First-principles data

Formula, Space group, System, Functional, Remark, Result, experiment
WIrNi2, I4/mmm, -, PBEsol+DMFT, -, largest screened d-shell local moment in the paramagnetic phase 0.076 Bohr magnetons; largest equal-time local magnetic moment of any d shell 1.046 Bohr magnetons; effective mass enhancement 1.190, -
palladium platinum tin sulfide (PdPtSn2S6), Cm, -, r2SCAN+rVV10, -, ΔH_f -0.48 eV atom⁻¹, -
sodium thallium iron oxide (Na2TlFeO4), P2/m, -, CAM-B3LYP, -, maximum spin magnetic moment on a single atom 4.216 Bohr magnetons, -
Cr2Al9 intermetallic, P21/c, -, PBEsol, -, D(E) averaged from about 0.4 eV below to about 0.4 eV above E_F 0.533 states/eV per atom; spin polarization around the Fermi energy -24.07 %; maximum spin magnetic moment on a single atom 0.564 Bohr magnetons, -
NiAs-type NbS, -, initialized in the NiAs-type phase, LDA, -, mean atomic volume 14.9 A^3/atom, volume = 15.42 Å³/atom (diffraction)
tantalum selenide (Ta2Se3), P21/m, (001)-plane biaxial strain: -1.5%, HSE06, -, D(E) averaged from about 0.2 eV below to about 0.2 eV above E_F 0.295 states/eV per atom; E_strained − E_unstrained 3.988 meV per atom; avg. in-plane stress (+ = tension) -2.364 GPa, -
moganite (SiO2), C2/c, +3% uniaxial strain along [100], MGGAC, -, calculated energy band gap 6.98 eV, unstrained SiO2 (phase not stated): band gap = 9.0 eV (indirect)
MnAg2SiSe4, I-4, -, PBEsol, -, ΔH_f -0.24 eV atom⁻¹, -
scandium niobium nitride (ScNbN2), P-3m1, -, BLYP, doubtful: it includes the strain energy of another functional's geometry, ΔH_f -1.67 eV atom⁻¹, -
AuCd4 intermetallic, I4/m, fixed AuAg4 cell, BEEF-vdW, -, D(E) averaged from about 0.2 eV below to about 0.2 eV above E_F 0.338 states/eV per atom, -
Li2MgGeSe4, I-42m, -, PET-MAD-S 1.6 (machine-learned potential), -, mean atomic volume 24.1 A^3/atom, -
gray As, R-3m, -, r2SCAN+D3(BJ), -, mean atomic volume 21.7 A^3/atom, "volume = 21.33 Å³/atom (78 K, diffraction)"